At the HSE06 level, thorium silicide (Th3Si2) (space group P4/mbm) shows a formation enthalpy of -0.8 eV atom⁻¹. Experiment gives Th3Si2 (P4/mbm) a formation enthalpy of -284.9 kJ/mol, or -0.5906 eV/atom (tetragonal, 298 K). According to HSE06+D3, scheelite-type calcium molybdate has a formation enthalpy of -2.6 eV atom⁻¹. As measured, CaMoO4 (I41/a) has a formation enthalpy of -369.5 kcal/mol (298 K). According to HSE06+D3, ThOS (space group P4/nmm) has a cell volume per atom of 17 Å3/atom. As measured, ThOS (P4/nmm) has a volume of 17.62 Å³/atom (100 K, diffraction). At the PBEsol level, γ′-trinickel aluminide shows a longitudinal sound velocity of 6.57 km s⁻¹, a transverse speed of sound of 3.54 km s⁻¹ and a Debye temperature of 521 K. In the lab, it shows a Debye temperature of 462 K (from elastic constants, from measured elastic moduli). At the revTPSS level, potassium tungstate (space group C2/m) shows a formation enthalpy of -2.1 eV atom⁻¹. As measured, K2WO4 (C2/m) has a formation enthalpy of -1581.6 kJ/mol (monoclinic, 298 K). At the HSE06+D3 level, cubic cesium silver bismuth bromide shows an elastic constant C33 of 46.8 GPa, an elastic constant C44 of 7.8 GPa and an elastic constant C66 of 7.8 GPa. As measured, it has a C44 of 8.56 GPa (single crystal, inelastic X-ray scattering). According to rev-vdW-DF2, dichromium nitride (space group P-31m) has a cell volume per atom of 10 Å3/atom. Experiment gives it a volume of 9.97 Å³/atom (diffraction). At the HSE06+D3 level, barium lanthanum zinc oxide (BaLa2ZnO5) (space group I4/mcm) shows a computed Eg of 4.6 eV. Experiment gives BaLa2ZnO5 (I4/mcm) an optical gap of 4.7 eV (roughly, from a Tauc plot for an indirect gap, at an unstated temperature, by diffuse reflectance, on a powder). According to B3LYP, vanadium(III) chloride (space group R-3) has a computed Eg of 2.9 eV. Measurements on VCl3 (R-3) find a band gap of 2.08 eV (film, 1 layer, 4.3 K, scanning tunnelling spectroscopy). According to rev-vdW-DF2, ErAu2 (space group I4/mmm) has a cell volume per atom of 20 Å3/atom. Experiment gives it a volume of 19.94 Å³/atom (diffraction). According to B3LYP, MgFe2O4 (space group Imma) (remark: without LO-TO splitting) has a highest phonon wavenumber at q = 0 (without LO–TO splitting) of 692 1/cm. According to r2SCAN, CsTbCdSe3 (space group Cmcm) has a b lattice parameter of 16.119 Å and a length of lattice vector c of 11.180 Å. In experiments on it, a = 4.261, b = 15.832, c = 11.11 Å (153 K, diffraction, on the paper's own axes). At the HSEsol level, Sr2Co2O5 (space group Ima2) shows an elastic constant C33 of 213 GPa, an elastic constant C44 of 57.4 GPa and an elastic constant C66 of 66.0 GPa. According to LAK, defect chalcopyrite cadmium indium telluride has a formation enthalpy of -0.6 eV atom⁻¹. According to PBE, intermetallic YGa (space group Cmcm) has a cell volume per atom of 24 Å3/atom. Measurements on it find a volume of 23.79 Å³/atom (diffraction). At the PBE+D3 level, cesium tin iodide (space group Pnma) (remark: it relaxed far from the starting structure) shows a formation enthalpy of -1.0 eV atom⁻¹. According to r2SCAN+rVV10, manganese bismuth telluride (space group R-3m) has an elastic constant C33 of 37.8 GPa, an elastic constant C44 of 18.4 GPa and an elastic constant C66 of 23.8 GPa. According to r2SCAN0, 2-MnP4 (space group P-1) has a Mn spin moment of 0.00 Bohr magnetons. At the BLYP level, chalcopyrite copper aluminum disulfide shows a B0 of 68 GPa. Measurements on it find a bulk modulus of 99 GPa (300 K, X-ray diffraction under pressure). At the rev-vdW-DF2 level, calcium hexaboride (space group Pm-3m) shows a unit-cell parameter a of 4.131 Å. Experimentally, it has a = 4.153 Å (CaB6 type). At the r2SCAN level, alpha-lithium nitride shows a cell volume per atom of 11 Å3/atom. Experiment gives it a volume of 11.36 Å³/atom (diffraction). At the B3LYP level, FeSiO3 (space group Pbca) shows a computed Eg of 3.7 eV. At the PBE level, Ca5(BO3)3F (space group Cm) shows a formation enthalpy of -3.0 eV atom⁻¹. According to PBE0, BaSO4 (space group Pnma) has a unit-cell parameter a of 8.904 Å, a b lattice parameter of 5.505 Å and a length of lattice vector c of 7.194 Å. When BaSO4 (Pnma) is measured, a = 8.884, b = 5.456, c = 7.157 Å (diffraction, on the paper's own axes). According to B3LYP, wakefieldite (cerium vanadate) has an elastic constant C33 of 289 GPa, an elastic constant C44 of 39.7 GPa and an elastic constant C66 of 10.5 GPa. At the r2SCAN+D3, Reuss's bound, as under hydrostatic pressure level, stibnite antimony trisulfide shows a B0 of 25 GPa. Experimentally, it has a bulk modulus of 27.2 GPa (300 K, synchrotron powder XRD). According to rVV10, B3 beryllium sulfide has a cell volume per atom of 15 Å3/atom. According to AM05, fcc gold has a unit-cell parameter a of 4.079 Å. In experiments on it, a = 4.08 Å (fcc). At the B3LYP level, potassium silicide (K4Si23) (space group Pm-3n) shows a cell volume per atom of 21 Å3/atom. Experimentally, it has a volume of 20.24 Å³/atom (diffraction). At the HSE06+D3 level, Ti2SnC MAX phase (space group P63/mmc) shows an isotropic modulus of rigidity of 119 GPa, an isotropic Young's modulus of 290 GPa, an effective isotropic Poisson ratio of 0.214, an elastic constant C11 of 321 GPa, an elastic constant C12 of 96.4 GPa and an elastic constant C13 of 89.6 GPa. In experiments on it, the shear modulus is 83.9 GPa, the Young's modulus is 207.4 GPa and the Poisson's ratio is 0.24. According to PBE, pyrope (Mg3Al2Si3O12) has a formation enthalpy of -2.8 eV atom⁻¹. Experimentally, it has a formation enthalpy of -6292 kJ/mol (pyrope, 298 K). According to BLYP, zero-dimensional perovskite tetracesium lead hexabromide (space group R-3c) (remark: the highest of several in any direction) has a zone-centre longitudinal optic mode frequency of 112 1/cm.